Simulation summary

Re$_{2}$Zn in No. 139
functional: GGA-PBEsol
remark: without LO-TO splitting
ω$_{max}$(Γ): 226 cm-1

CSi$_{2}$N$_{4}$ in No. 11, uniaxial [010] strain of -1%
functional: MACE-MPA-0 (machine-learned potential)
remark: without LO-TO splitting
ω$_{max}$(Γ): 948 cm-1

LiCoF4 in P21/c, -3% uniaxial strain along [100]
functional: MACE-MPA-0 (machine-learned potential)
remark: not the ground state; without LO-TO splitting
ω$_{max}$(Γ): 527 cm-1

Na$_{4}$PbO$_{3}$ in No. 9
functional: MACE-MPA-0 (machine-learned potential)
remark: without LO-TO splitting
ω$_{max}$(Γ): 504 cm-1

α-Al2O3 in R-3c, -1.2% biaxial strain in the (0001) plane
functional: GGA-PBE
remark: without LO-TO splitting
ω$_{max}$(Γ): 737 cm-1
experimental value: unstrained Al2O3 (corundum, R-3c): highest zone-centre phonon = 751 cm⁻¹ (ceramic, Raman backscattering)

BAlAsSb in No. 156
functional: GGA-PBE
remark: without LO-TO splitting
ω$_{max}$(Γ): 575 cm-1

Zr$_{2}$CN in No. 123, uniaxial [100] strain of +1.5%
functional: PET-MAD-S 1.6 (machine-learned potential)
remark: without LO-TO splitting
ω$_{max}$(Γ): 482 cm-1

InS in C2/m
functional: PBE+D3(BJ)
remark: without LO-TO splitting
ω$_{max}$(Γ): 290 cm-1
experimental value: InS (Pnnm): highest zone-centre phonon = 317.6 cm⁻¹ (single crystal, 300 K, Raman scattering)